We ran PBE on Cd2AsI [R-3m] and found that its a-axis length is 4.233 Å, its cell parameter along the c axis is 21.53 Å, its crystallographic density Dx is 6.361 g/cm³ and its ⟨dNN⟩ is 2.926 Å.
When ScInO3 [I4/mcm] is calculated with PBE, the volume is 13.1 Å³/atom.
When β-gallium monoselenide [P63/mmc] ((0001) biaxial strain, ε = +0.8%) is calculated with PBE+D3(BJ), the a-axis length is 3.797 Å, the cell parameter along the c axis is 15.83 Å, the crystallographic density Dx is 4.997 g/cm³, the ⟨dNN⟩ is 2.463 Å, the shortest Ga nearest-neighbour distance is 2.444 Å and the largest Ga–ligand distance in the first coordination shell is 2.483 Å. Experimentally, unstrained GaSe (hexagonal, P63/mmc) has a density of 5.03 g/cm³. Experimentally, unstrained GaSe (β (GaS type), P63/mmc) has a = 3.755 Å (β assignment uncertain).
We ran HSE06@PBE on Hf2ZrSe6 [P-3m1] ((0001) biaxial strain, ε = +1.6%) and found that its calculated E_gap is 1.04 eV.
When La2OSe2 [Pnma] is calculated with LDA, the calculated Eg^dir is 1.593 eV.
When Zr2Ti4NbN7 [R-3m] ((0001) biaxial strain, ε = +0.5%) is calculated with r2SCAN+rVV10, the volume is 10.4 Å³/atom.
When rhombohedral moly disulfide ((0001) biaxial strain, ε = -1%) is calculated with PBE+D3(BJ), the volume is 16.9 Å³/atom. Experiment gives unstrained MoS2 (R3m) a volume of 17.61 Å³/atom (diffraction).
We ran BLYP on PtPdNi2 [C2/m] (+2% [100] uniaxial strain) and found that its density of states N(E) averaged over approximately EF ± 0.2 eV is 1.621 states/eV per atom, its Fermi-surface average of vF is 2.349 10⁵ m/s, its DOS spin polarization near EF is -75.15 %, its max. atomic spin moment ms is 0.827 Bohr magnetons, its energy relative to the unstrained structure is 3.610 meV/atom and its σ (uniaxial, tension positive) is 3.499 GPa.
We ran HSE06@PBE on CsAu3AsCl [P3m1] (constrained to the CsAu3PCl lattice) and found that its calculated E_gap is 1.01 eV.
We ran r2SCAN on ordered ReMoS1.5Te2.5 [Pm] and found that its calculated E_gap is 0.00 eV.
We ran HSE06 on fluorite titanium(IV) oxide and found that its calculated Eg^dir is 3.260 eV. In the lab, TiO2 (anatase, I41/amd) shows a smallest direct gap of 3.5 eV.
We ran optB88-vdW on brannerite-type zinc metavanadate ((001) biaxial strain, ε = -0.8%) and found that its calculated Eg^dir is 2.270 eV. Experiment gives unstrained ZnV2O6 (C2/m) a smallest direct gap of 2.6 eV (powder, diffuse reflectance).
We ran PET-OMAD-S (machine-learned potential) on AgLiClBr [P3m1] (remark: without LO-TO splitting) and found that its highest phonon wavenumber at q = 0 (without LO–TO splitting) is 271 cm^-1.
We ran LDA on ordered Mg0.5Zn0.5Se [P3m1] and found that its second-order elastic constant C13 is 40.89 GPa, its second-order elastic constant C33 is 100.5 GPa and its second-order elastic constant C44 is 14.63 GPa.
When Pb3HfNb2O9 [Cmmm] is calculated with PBEsol, the formation energy from the elements is -2.27 eV per atom.
We ran PBEsol on Ti3N2O3 [Cmcm] (constrained to the Zr3N2O3 lattice) and found that its ⟨dNN⟩ is 1.912 Å and its mean Ti-site bond distance (CN = 6) is 2.141 Å.